Simulation summary

When Al1 Ca1 Pt1 (P4/nmm, #129) is calculated with PBEsol, the lowest optical phonon frequency at Γ (imaginary shown as negative) is 84.36 cm-1, the 300 K lattice-scattering resistivity in the basal plane is 10.31 uOhm cm, the phonon resistivity ρph parallel to c at T = 300 K is 46.75 uOhm cm, the EPC constant λ is 0.330 and the electron mean free path at 300 K is 9.028 nm.
We ran AM05 on molybdenum (-3% uniaxial strain along [001]) and found that its electronic DOS in a window of about ±0.2 eV centered on the Fermi energy is 0.631 states/eV per atom, its ⟨vF⟩ is 8.024 10⁵ m/s, its direction-averaged Drude plasma frequency is 9.004 eV, its ωp (basal plane) is 8.945 eV, its c-axis unscreened plasma energy is 9.120 eV and its ρ × λ (directional average) is 5.684 10⁻¹⁶ Ω m². In the lab, Mo (Im-3m) shows a product of resistivity and mean free path of 6.2 10⁻¹⁶ Ω m² (film, 295 K, by Fuchs' model, Fuchs-Sondheimer fit of resistivity against thickness). In the lab, unstrained Mo (Im-3m) shows a plasma energy of 7.46 eV (Drude fit by eye to infrared optical constants), a plasma energy of 7.5 eV and a plasma energy of 5.78 eV (from infrared Drude fit, optical).
When Be2ZnAs2 (P3m1) is calculated with PBEsol, the V/N is 17 Å³ per atom.
We ran TM on Al2 In1 N6 Y3 (C2/m, #12) and found that its calculated band gap Eg is 1.1 eV.
We ran PET-MAD-S 1.6 (machine-learned potential) on Ag2SCl6 (C2/m) and found that its V/N is 23 Å³ per atom.
We ran PBEsol on Mn5 Pt1 (Cmmm, #65) (remark: doubtful; without LO-TO splitting) and found that its ω_max(Γ) is 275 cm-1.
When Hg1 Pb1 S2 (P-4m2, #115) (at 1.5 GPa) is calculated with r2SCAN, the calculated direct gap Eg,dir is 1.232 eV.
We ran LDA (VWN) on C1 N1 Ti2 (Pnnm, #58) and found that its electronic DOS in a window of about ±0.2 eV centered on the Fermi energy is 0.447 states/eV per atom.
When Sr3CaO4 (Pm-3m) is calculated with HSE06, the calculated band gap Eg is 4.9 eV.
We ran rVV10 on Cl2 H5 N1 (Imm2, #44) (at 2 GPa) and found that its V/N is 12 Å³ per atom.
We ran PBEsol on As2 Cu1 Sb1 (I-42d, #122) and found that its bulk modulus is 68 GPa.
We ran HSE06 on MoPt2-type VPt2 (Immm, #71) (+2% biaxial strain in the (001) plane) (remark: without LO-TO splitting) and found that its ω_max(Γ) is 216 cm-1.
When Hg1 Se1 Sn4 Te4 (I4mm, #107) (on the lattice of PbSn4SeTe4) is calculated with r2SCAN (remark: doubtful), the electronic DOS in a window of about ±0.2 eV centered on the Fermi energy is 0.271 states/eV per atom.
We ran r2SCAN on InGa6P4Sb3 (Cm) and found that its V/N is 24 Å³ per atom.
We ran HSE12s on Co1 Cu2 In2 (P3m1, #156) (at 16 GPa) (remark: doubtful: the run may have ended in a false, metastable or unconverged electronic or spin state) and found that its electronic DOS in a window of about ±0.2 eV centered on the Fermi energy is 0.327 states/eV per atom, its spin polarisation of the electronic states near the Fermi level is -45.64 % and its largest atomic spin magnetic moment is 2.320 Bohr magnetons.
When Ge3 Pb1 (R-3m, #166) is calculated with LDA, the electronic DOS in a window of about ±0.2 eV centered on the Fermi energy is 0.088 states/eV per atom, the Hill-averaged shear modulus GH is 34.35 GPa, the VRH Young's modulus is 85.67 GPa, the C11 is 106.4 GPa, the C12 is 33.70 GPa and the C13 is 28.66 GPa.
When HfCuGaAl (Pmmm) is calculated with r2SCAN, the electronic DOS in a window of about ±0.2 eV centered on the Fermi energy is 0.307 states/eV per atom, the ⟨vF⟩ is 6.911 10⁵ m/s, the Hill-averaged shear modulus GH is 79.12 GPa, the VRH Young's modulus is 196.9 GPa, the Poisson's ratio νH in the Hill approximation is 0.244 and the isotropic aggregate VP is 5.104 km s⁻¹.
When MnO (P63mc) is calculated with r2SCAN (remark: not the ground state), the lowest optical phonon frequency at Γ (imaginary shown as negative) is 60.14 cm-1.
We ran LDA on Br4 Hf1 I2 Ru1 (C2/m, #12) and found that its electron effective mass m* is 0.56 m₀.
We ran PBEsol on H4 Li1 Na3 S4 (P1, #1) (on the lattice of Na3LiH4Se4) (remark: without LO-TO splitting) and found that its ω_max(Γ) is 2565 cm-1.
When Ba2Sr2Ag (P4/mmm) is calculated with r2SCAN, the V/N is 54 Å³ per atom.
We ran PBEsol on Li2CdSnS4 (I-42m) (+1.5% biaxial strain in the (001) plane) and found that its lowest optical phonon frequency at Γ (imaginary shown as negative) is 70.30 cm-1, its relative permittivity εr (electronic contribution, averaged over directions) is 5.365, its mean long-wavelength refractive index is 2.316 and its double refraction (ne − no) is -0.103.
When C2 Hf1 N2 V3 (Pmmm, #47) is calculated with PBEsol, the lowest optical phonon frequency at Γ (imaginary shown as negative) is 110.8 cm-1.
We ran N12 on CuNiO2 (C2/m) and found that its magnetic moment per atom is 0.2 μ_B/atom.
When Ni1 Pd2 Pt3 Sb6 (R-3, #148) is calculated with r²SCAN+rVV10, the electronic DOS in a window of about ±0.4 eV centered on the Fermi energy is 0.478 states/eV per atom and the ΔH_mix relative to NiPtSb2 (P-3m1) and PdPtSb2 (P-3m1) is 12.76 meV atom⁻¹.
When Au1 Se2 Y1 (R-3m, #166) is calculated with r2SCAN, the harmonic average of the effective mass of holes over crystal directions is 0.427 m₀.
We ran MACE-MPA-0 (machine-learned potential) on NiSi2P3 (Imm2) (+3% uniaxial strain along [100]) (remark: without LO-TO splitting) and found that its ω_max(Γ) is 381 cm-1.
We ran r2SCAN on Be1 Cd1 S1 Se1 (Cm, #8) and found that its ΔHf is -0.8 eV/atom.
When Cu1 O4 Sr2 (I4/mmm, #139) is calculated with PBEsol (remark: without LO-TO splitting), the ω_max(Γ) is 561 cm-1.
We ran LDA on Ca1 K2 Te4 Zn2 (C2/m, #12) and found that its calculated band gap Eg is 1.2 eV.
When Nb4ZnSiC2 (P-6m2) is calculated with PBEsol, the lowest optical phonon frequency at Γ (imaginary shown as negative) is 88.03 cm-1, the 300 K lattice-scattering resistivity in the basal plane is 60.62 uOhm cm, the phonon resistivity ρph parallel to c at T = 300 K is 99.53 uOhm cm, the EPC constant λ is 0.536 and the electron mean free path at 300 K is 3.564 nm.
We ran PBEsol on cubic Laves phase ZrCo2 (+0.8% uniaxial strain along [001]) and found that its electron-phonon resistivity at 300 K is 43 uOhm cm.